At the HSE06+BSE level, stillwellite-type PbBPO5 (pressure: 6 GPa) shows a binding energy of the lowest direct exciton of 0.744 eV, an energy of the lowest bright exciton of 5.641 eV and a refractive index at 589 nm with excitons of 1.985.
At the optB88-vdW level, C54 TiGe2 (Fddd) (+1.5% uniaxial strain along [010]) shows a calculated band gap of 0.0 eV. Experiment gives unstrained TiGe2 (Fddd) a band gap of 0 eV (metallic, no gap).
According to LDA, Pb3Hg2ZnTe6 (Cm, #8) has a calculated band gap of 0.6 eV.
At the LDA level, chalcopyrite CuAlSe2 (+0.5% [001] uniaxial strain) shows a calculated smallest direct gap of 0.868 eV. Measurements on unstrained CuAlSe2 (I-42d) find a band gap of 2.61 eV (diffuse reflectance).
At the OFR2 level, MnFeGe2 (P4/mmm, #123) (remark: doubtful) shows a calculated band gap of 0.0 eV.
At the SOGGA level, MgHg2Zn2S5 (C2221, #20) shows a mean electron effective mass of 0.12 electron masses.
At the PBEsol level, TiPtAu7 (Imm2, #44) (remark: doubtful: it relaxed to a cell whose proportions differ from the given one's by over 8%) shows a bulk modulus of 175 GPa.
At the PBEsol level, ordered Sn0.2Ge0.8Se (Immm, #71) (-2% [001] uniaxial strain) shows a volume of 22 Å³ per atom.
At the HSE06+D3(BJ) level, C10H8N2S (P-1, #2) (pressure: 3 GPa) shows a lowest optical phonon at the zone centre (negative if imaginary) of 75.99 cm⁻¹.
According to PBEsol, Nb3Ge2 (P4/mbm, #127) has a density of states within about 0.2 eV of the Fermi level of 0.625 states/eV per atom.
According to MACE-MPA-0 (machine-learned potential), YMnCuP2 (I-4m2, #119) (remark: not the ground state) has an elastic constant C44 of 56.82 GPa, a Poisson's ratio (Hill average) of 0.259, a longitudinal speed of sound in a polycrystal of 5.240 km/s, a transverse speed of sound in a polycrystal of 2.989 km/s and an elastic Debye temperature of 402.8 K.
According to MACE-MPA-0 (machine-learned potential), PbHgSSe (Cm, #8) has a lowest optical phonon at the zone centre (negative if imaginary) of -53.93 cm⁻¹.